Simulation summary

## monoclinic potassium plutonium bromide (KPuBr4) in #12
r²SCAN+rVV10 results
enthalpy of formation: -1.92 eV/atom

## BaCr0.25Co0.75P2O7 in #2, configurationally random alloy
r²SCAN+U results
enthalpy of formation: -2.67 eV/atom

## W0.238Mo0.762Si2 in #139, configurationally random alloy
r²SCAN results
enthalpy of formation: -0.43 eV/atom

## Cu3As0.5Fe0.5S4 in I-42m, random alloy
r²SCAN results
enthalpy of formation: -0.35 eV/atom

## Ta0.5Nb0.5Ge2 in #180, configurationally random alloy
r²SCAN results
enthalpy of formation: -0.26 eV/atom

## CdSn0.633Si0.367P2 in #122, configurationally random alloy
r²SCAN+rVV10 results
enthalpy of formation: -0.20 eV/atom

## monoclinic Bi3SbSe6 in #11
r²SCAN+rVV10 results
enthalpy of formation: -0.38 eV/atom

## Lu1.5Sc0.5Si2O7 in #12, configurationally random alloy
r²SCAN results
enthalpy of formation: -3.47 eV/atom

## Ti2Se2S in R-3m
r²SCAN+rVV10 results
enthalpy of formation: -1.41 eV/atom

## As0.467Sb1.533Te3 in #166, configurationally random alloy
r²SCAN+rVV10 results
enthalpy of formation: -0.09 eV/atom

## Bi1.467Ga0.533Te3 in R-3m, random alloy
r²SCAN+rVV10 results
remark: The cell didn't keep the structure that is given, since its atoms moved up to 1.1 Å from their sites, so its values are those of a distorted form
enthalpy of formation: -0.25 eV/atom

## SrAgRhGe2 in I4/mmm, random alloy
r²SCAN results
enthalpy of formation: -0.53 eV/atom

## celestine (strontium sulfate)
r²SCAN results
enthalpy of formation: -2.42 eV/atom
experiment: formation enthalpy = -1450 kJ/mol (at 298 K)

## monoclinic MnSb2S4
r²SCAN+rVV10 results
enthalpy of formation: -0.54 eV/atom

## HfRh0.5Co0.5 in #221, configurationally random alloy
r²SCAN results
enthalpy of formation: -0.64 eV/atom

## LaTi0.75Pd0.25O3 in #62, configurationally random alloy
r²SCAN+U results
remark: The cell didn't keep the structure that is given, since its atoms moved up to 1.2 Å from their sites, so its values are those of a distorted form
enthalpy of formation: -3.33 eV/atom